L12 PdCo₃; PBE; lowest optical phonon frequency at Γ (imaginary shown as negative) 88.77 cm-1
rutile vanadium(IV) oxide; MACE-MPA-0 (machine-learned potential) (remark: doubtful: it relaxed to a cell whose proportions differ from the given one's by over 8%); elastic constant C44 84.79 GPa; ν (Hill average) 0.321
CuNiO2 (Pmmm); LDA; magnetic moment per atom 0.00 μB/atom
CoCu (Pm-3m); LDA; calculated energy band gap 0.00 eV
AuAgCd₂Pb₂ (F222, orthorhombic); SevenNet-l3i5 (machine-learned potential) (remark: doubtful: it relaxed to a cell whose proportions differ from the given one's by over 8%); lowest optical phonon frequency at Γ (imaginary shown as negative) 26.76 cm-1
1T-HfSe2 (P-3m1), -0.8% uniaxial strain along [11-20]; PBE+D3(BJ); lowest optical phonon frequency at Γ (imaginary shown as negative) 96.83 cm-1
NiPtAg₂Cu₄ (P4/mmm, tetragonal), -2.4% biaxial strain in the (001) plane; PBEsol; calculated energy band gap 0.00 eV
In₄Al₂P₃Sb₃ (Cm, monoclinic), +1.2% uniaxial strain along [100]; PET-OMat-S (machine-learned potential); V/N 29.1 Å³/atom
ordered TiSi₀.₅Ge₀.₅ (Pmmm, orthorhombic), +2.4% biaxial strain in the (100) plane; PBE; distance from Si to its farthest first-shell neighbor 2.992 Å; out-of-plane strain normal to (100) -2.112 %
In₂GaP₃ (I4̄m2, tetragonal); LDA (remark: without LO-TO splitting); highest Γ-point phonon frequency 349 cm-1
Sr₂TiSnO₆ (P4/mmm, tetragonal); PET-OMat-S (machine-learned potential); V/N 13.1 Å³/atom
KLi₆BiO₆ (R3̄m, rhombohedral); PBE; V/N 11.0 Å³/atom; vs observed: volume 10.65 Å³/atom (293 K, diffraction)
hexagonal lanthanum sesquioxide (P3̄m1, trigonal), -1.5% biaxial strain in the (0001) plane; revPBE; lowest optical phonon frequency at Γ (imaginary shown as negative) 93.64 cm-1; average electronic part of the relative permittivity 4.710; long-wavelength index of refraction (isotropic average) 2.170; signed birefringence (n_ε − n_ω) -0.052; vs observed: unstrained La2O3 (P-3m1): electronic permittivity 4 (refractive index squared), refractive index 2.03 (at 589 nm, only one index listed)
manganic chloride (MnCl₃), two-dimensional (2D) nanosheet, on the lattice of TiCl3; PBE; average nearest-neighbor distance 2.378 Å; thickness excluding van der Waals radii 2.740 Å; mean distance between the manganese site and the 6 closest atoms 2.378 Å
BiCrMoO₆ (P4₂nm, tetragonal); PBE+U; lattice parameter a 4.878 Å; length of lattice vector c 9.640 Å
ZrWTi₂N₄ (P3̄m1, trigonal), +4.5% shear strain between [1-100] and [11-20]; PBEsol; average nearest-neighbor distance 2.146 Å; minimum first-shell distance around W 2.188 Å; distance from W to its farthest first-shell neighbor 2.197 Å
MnFeSn (P6₃/mmc, hexagonal); LDA; magnetic moment per atom 1.24 μB/atom
InB₂As₃ (Fmm2, orthorhombic); r2SCAN+rVV10; V/N 21.4 Å³/atom
PtPd (R-3m); SevenNet-0 (machine-learned potential); V/N 15.6 Å³/atom
PtHgIn (P3m1, trigonal), P3m1 order with 33% unlike pairs; LAK (remark: doubtful: it includes the strain energy of another functional's geometry); energy difference ΔE with respect to the P3m1 arrangement having 67% dissimilar-atom pairs -30.68 meV atom⁻¹
Sc3YIn2Ga3N9 (P31m), -2% uniaxial strain along [1-100]; PBEsol; lattice parameter a 5.436 Å; length of lattice vector c 7.733 Å; D_calc 6.524 g/cm3; average nearest-neighbor distance 2.157 Å; minimum first-shell distance around Ga 2.051 Å; distance from Ga to its farthest first-shell neighbor 2.318 Å
Si₇Ge₃Sn₄ (Imm2, orthorhombic), +1.5% uniaxial strain along [010]; r2SCAN; lattice parameter a 4.073 Å; unit-cell parameter b 4.172 Å; length of lattice vector c 40.65 Å; D_calc 4.275 g/cm3; average nearest-neighbor distance 2.480 Å; minimum first-shell distance around Ge 2.440 Å
cubic yttrium sesquioxide (Ia3̄, cubic), -2% biaxial strain in the (001) plane; HSE06@PBE; calculated energy band gap 5.84 eV; vs observed: unstrained Y2O3 (Ia-3): band gap 5.6 eV (approximate)
Al2PAs (R3m); SCAN; calculated lowest direct bandgap 2.605 eV
AlB₃N₄ (Imm2, orthorhombic), at 4.5 GPa; GFN1-xTB (tight binding) (remark: without LO-TO splitting); highest Γ-point phonon frequency 1475 cm-1
In2GaAlO6 (R3); LDA; calculated energy band gap 1.91 eV
Ta2VO6 (P42/mnm), no spin; r2SCAN0; calculated energy band gap 0.00 eV
InGa₂P₃ (P3m1, trigonal); HSE06@PBE; calculated lowest direct bandgap 1.522 eV
LaMnCo (Imma); PBE; lattice parameter a 5.381 Å; unit-cell parameter b 5.428 Å; length of lattice vector c 7.141 Å; D_calc 8.049 g/cm3; average nearest-neighbor distance 2.726 Å
AgAl (R3̄m, rhombohedral); r2SCAN+D3(BJ); calculated energy band gap 0.00 eV
Ca2TiSiO6 (Fm-3m), +2.4% uniaxial strain along [001]; PET-OMat-S (machine-learned potential); strain-induced change in total energy 4.565 meV atom⁻¹; uniaxial tensile stress (negative in compression) 5.621 GPa
CaZnAsI (Pmm2, orthorhombic); PBEsol (remark: doubtful); orientationally averaged effective hole mass (harmonic average) 1.677 mₑ